First-principles data

With r2SCAN, we obtain for TiFeCoSi (F-43m) a magnetic moment per atom of 0.0 Bohr magnetons per atom. Measurements on it find a saturation moment per atom of 0.3108 μB (magnetometry).
Calculations on Ca4Ir2O9 (C2/m) with r2SCAN yield a heat of formation of -2.1 eV per atom.
Calculations on Zr5CuIn3 (P-62m) with r2SCAN, with independent particles yield a film extinction coefficient at 365 nm of 2.24 and a n_film(365 nm) of 2.54.
Calculations on orthorhombic molybdenum hexafluoride with r2SCAN+rVV10 yield a mass per unit volume of 3.72 g cm⁻³, an energy relative to competing phases of -379 meV atom⁻¹ and a cohesive energy of the solid of 4.32 eV per atom. When it is measured, the density is 3.27 g/cm³ (orthorhombic, 237 K).
Calculations on Y3CrO6 (R-3) (temperature: 300, grain: 20, mass of: Cr, mass: 101.1) with Boltzmann equation in r2SCAN, with Cr's mass set to 101.1 (remark: without scattering by spins) yield a κ_l,b (300 K, BTE, r2SCAN, mass substitution on one element) of 14.76 W/(m K), a phonon thermal conductivity in the c direction at room temperature from the BTE with r2SCAN force constants and one element assigned a different mass of 12.05 W/(m K) and a mean phonon thermal conductivity κ_ph for 20 nm grains at room temperature from the Boltzmann transport equation with r2SCAN force constants and an altered mass for one atomic species of 3.90 W/(m K).
With HSE06, we obtain for Lu2ZnSe4 (Fd-3m) a calculated E_g of 1.1 eV.
Calculations on Au3Tl2Te2 (I213) (start: PBEsol) with G0W0 from PBEsol yield an excited-electron lifetime at 2 eV from one-shot GW on top of PBEsol of 6.7 fs, an electron inelastic mean free path at 2 eV (G0W0 on top of PBEsol) of 2.4 nm, a τ_h at 2 eV (G₀W₀, PBEsol starting point) of 17.7 fs, a PBEsol+G₀W₀ inelastic mean free path (IMFP) of 2 eV holes of 4.8 nm and an electron inelastic mean free path at 5 eV (G0W0 on top of PBEsol) of 1.2 nm.
Calculations on the (210) surface of Zr3In (P4/mmm) with r2SCAN+rVV10 yield a surface energy γ of 1.9 J m-2.